formula & symmetry & system & theory & remark & result & measured \\
\hline
monoclinic Pd$_{2}$Pt$_{2}$Ge (palladium platinum germanide) & Pm, No. 6 & - & PBEsol & - & V/N 15.6 Å³ per atom & - \\
RuLaBa$_{2}$O$_{6}$ & R-3 & +1.5% isotropic strain within the (0001) plane & HLE17 & not the ground state & maximum local spin moment 2.127 Bohr magnetons & unstrained RuLaBa2O6 (P-1): ordered moment 1.96 μB (powder, for Ru, neutron diffraction) \\
monoclinic PbMg$_{5}$Se$_{6}$ (lead magnesium selenide) & C2/m, No. 12 & - & HSE06 & - & ΔE$_{f}$ -1.23 eV atom⁻¹ & - \\
cubic intermetallic TaMo$_{3}$ & Fm$\bar{3}$m, No. 225 & - & PBEsol & - & D(E) averaged from about 0.2 eV below to about 0.2 eV above E$_{F}$ 0.490 states/eV per atom; avg. Fermi velocity v$_{F}$ 6.919 10⁵ m/s & - \\
orthorhombic intermetallic V$_{2}$Ni$_{3}$Pd & Pmm2, No. 25 & - & LDA & doubtful: it includes the strain energy of another functional's geometry & ΔE$_{f}$ -0.25 eV atom⁻¹ & - \\
cubic intermetallic HfCu$_{4}$Zn & F$\bar{4}$3m, No. 216 & - & MS-B86bl & - & ΔE$_{f}$ -0.18 eV atom⁻¹ & - \\
tetragonal InGaAlBN$_{4}$ & I$\bar{4}$, No. 82 & - & PET-MAD-S 1.6 (machine-learned potential) & - & V/N 10.4 Å³ per atom & - \\
trigonal Hf$_{6}$O (hafnium oxide) & P$\bar{3}$1m, No. 162 & fixed Ti$_{6}$O cell & r2SCAN & - & D(E) averaged from about 0.2 eV below to about 0.2 eV above E$_{F}$ 0.367 states/eV per atom & - \\
rhombohedral intermetallic Ba$_{2}$CoGa & R3m, No. 160 & - & WC & doubtful & avg. Fermi velocity v$_{F}$ 2.015 10⁵ m/s & - \\
orthorhombic Sr$_{2}$CdO$_{3}$ (strontium cadmium oxide) & Imm2, No. 44 & (001) plane strained biaxially by +2.4% & AM05 & - & E$_{strained}$ − E$_{unstrained}$ 10.43 meV atom⁻¹; average of the two in-plane principal stresses (tension taken as positive) 4.257 GPa & - \\
Nb2RhSi2 & P4/mbm & - & PBEsol & - & bulk resistivity at room temperature 69.3 μΩ-cm & - \\
tetragonal CsBaP (cesium barium phosphide) & P4/nmm, No. 129 & - & r2SCAN & - & ΔE$_{f}$ -0.85 eV atom⁻¹ & - \\
TiSiO4 & F-43m & - & r2SCAN & - & electron effective mass m* 3.84 m_0 & - \\
trigonal intermetallic LaYGa$_{2}$In$_{2}$ & P$\bar{3}$m1, No. 164 & - & PBEsol & - & ρλ figure of merit for basal-plane transport 19.57 10⁻¹⁶ Ω m²; c-axis resistivity–mean free path product 13.42 10⁻¹⁶ Ω m²; Hill-averaged Poisson ratio 0.266; longitudinal acoustic velocity (polycrystalline average) 3.819 km s⁻¹; transverse elastic wave velocity in the polycrystal 2.156 km s⁻¹; elastic Debye temperature θ$_{D}$ 249.4 K & - \\
In3Al2P3As2 & R3m & - & PBEsol & - & ΔE$_{f}$ -0.30 eV atom⁻¹ & - \\
cubic Sr$_{2}$TlTaO$_{6}$ (strontium thallium tantalum oxide) & Fm$\bar{3}$m, No. 225 & - & MACE-MPA-0+D3(BJ) (machine-learned potential) & - & ΔE$_{f}$ -2.59 eV atom⁻¹ & - \\